DFT results

1. InZrY₂N (space group P4/mmm, No. 123): TM density of states within about 0.2 eV of the Fermi energy 0.584 states/eV per atom
2. fcc Pt: GFN1-xTB (tight binding) atomic volume 17 Å3/atom; vs expt.: volume 15.08 Å³/atom (diffraction)
3. NaTaF6 (space group Fm-3m): HSE06 calculated lowest direct band-gap energy E_dir 8.597 eV, G_VRH 10.42 GPa, Young's modulus (Voigt–Reuss–Hill average) 27.32 GPa, stiffness matrix element C11 59.58 GPa, stiffness matrix element C12 6.44 GPa, stiffness matrix element C44 4.90 GPa
4. Sn₂Ge₄SiC (space group Fmm2, No. 42), +1.6% uniaxial strain along [001]: HSE06 lowest zone-centre optic mode frequency (negative when imaginary) 84.09 cm^-1
5. BiSO₃F (space group P2₁/m, No. 11): WC atomic volume 18 Å3/atom
6. ordered MgAl₀.₂₅Ga₀.₇₅AsO (space group P1, No. 1): r2SCAN ⟨d_NN⟩ for Al 1.820 Å
7. Pd₅RuGeSi₂ (space group Amm2, No. 38): AM05 calculated band gap E_g 0.0 eV
8. Hg₂ZnPbS₄ (space group I4̄2m, No. 121): HSE06 calculated band gap E_g 1.4 eV
9. W2Nb4C5Si (space group P3m1): OFR2 calculated band gap E_g 0.0 eV
10. Sr₄GeTeI₂ (space group P2/m, No. 10), -1.5% uniaxial strain along [100]: r2SCAN strain-induced change in total energy 1.096 meV/atom, longitudinal stress in uniaxial tension (+) or compression (−) -0.600 GPa
11. BeCd₂Mg₂Se₅ (space group Imm2, No. 44): PBEsol atomic volume 25 Å3/atom
12. InF (space group P4/nmm, No. 129): rVV10 calculated band gap E_g 1.6 eV
13. Cr₂TiCN₂ (space group P3m1, No. 156): HSE06 calculated band gap E_g 0.0 eV
14. Al₂Be₂Si₂P₅N (space group P1, No. 1), -2.4% uniaxial strain along [100]: r2SCAN lattice parameter a 6.018 Å, cell parameter along the b axis 6.167 Å, lattice parameter c 6.768 Å, D_calc 2.608 g cm⁻³, mean NN distance 2.032 Å, minimum distance from N to its nearest neighbors 1.851 Å
15. Zn₃Au₄Ti (space group P4/mmm, No. 123): AM05 E_form -0.3 eV per atom
16. ZrVS3Se (space group P3m1): HSE06 magnetic moment per atom 0.2 μB/atom
17. 2H-AlCuO₂ (space group P6₃/mmc, No. 194), -1.5% uniaxial strain along [1-100]: PBEsol lowest zone-centre optic mode frequency (negative when imaginary) 74.86 cm^-1, orientation-averaged phonon thermal conductivity at room temperature 65.09 W/mK, κ_lat ⊥ c at room temperature 58.05 W/mK, lattice thermal conductivity in the c direction at room temperature 79.18 W/mK, κ_l,avg (300 K, no isotope scattering) 66.05 W/mK; vs expt.: unstrained AlCuO2 (delafossite, R-3m): thermal conductivity 3.5 W/(m K) (298 K), thermal conductivity 3.5 W/(m K) (298 K, bulk material)
18. SrRhP (space group P-6m2): r2SCAN calculated band gap E_g 0.0 eV
19. L12 AgPt₃ (space group Pm3̄m, No. 221), -1% uniaxial strain along [110]: WC+SOC (remark: doubtful) density of states within about 0.2 eV of the Fermi energy 0.985 states/eV per atom
20. Sc4Au6LiCu (space group I4mm): SCAN (remark: doubtful: it includes the strain energy of another functional's geometry) E_form -0.9 eV per atom
21. ordered Hg₀.₂₅Mg₀.₇₅Te (space group Amm2, No. 38): HSE06 calculated lowest direct band-gap energy E_dir 1.716 eV
22. GaZn₂NaO₄ (space group I4̄2m, No. 121), +2% biaxial strain in the (110) plane: r2SCAN total (electronic + ionic) dielectric constant 8
23. Zn₂MgSSe₂ (space group I4̄m2, No. 119), +1% biaxial strain in the (100) plane: HSE06 calculated band gap E_g 2.9 eV
24. TiSnS₂Se₂ (space group P3m1, No. 156), at 6 GPa: r2SCAN+rVV10 (remark: without LO-TO splitting) maximum zone-center phonon frequency (no LO-TO splitting) 372 cm^-1
25. AlIn₂La (space group P4/mmm, No. 123): vdW-DF2 stiffness matrix element C33 63.71 GPa, stiffness matrix element C44 22.78 GPa, Poisson's ratio ν_H in the Hill approximation 0.266, isotropic aggregate V_P 3.435 km/s, transverse elastic wave velocity in the polycrystal 1.938 km/s, θ_D from the mean sound velocity 209.6 K
26. PdTi₅ (space group Cmmm, No. 65), +1% uniaxial strain along [100]: BEEF-vdW density of states within about 0.2 eV of the Fermi energy 1.473 states/eV per atom, strain-induced change in total energy 0.162 meV/atom, longitudinal stress in uniaxial tension (+) or compression (−) 0.157 GPa
27. B7N6P (space group R3m): r2SCAN density of states within about 0.4 eV of the Fermi energy 0.055 states/eV per atom
28. SnCaO₃ (space group Imma, No. 74): PET-OMat-S (machine-learned potential) atomic volume 13 Å3/atom; vs expt.: SnCaO3 (Pm-3m): volume 10.97 Å³/atom (diffraction)
29. CdCu₂GeS₃Te (space group Cm, No. 8): HSE06 (remark: doubtful: it includes the strain energy of another functional's geometry) E_form -0.4 eV per atom
30. Ga₃K₄BC₄ (space group Imm2, No. 44): PBEsol atomic volume 16 Å3/atom
31. Al₃In₃As₂N₃Sb (space group Cm, No. 8): PBEsol (remark: doubtful: the cell and its end members may not have kept one structure) alloy formation enthalpy from the Cm parent compounds In₃Al₃As₅Sb and In₃Al₃N₅Sb 153.1 meV/atom
32. AlGaNP (space group P3m1, No. 156): LAK E_form -0.5 eV per atom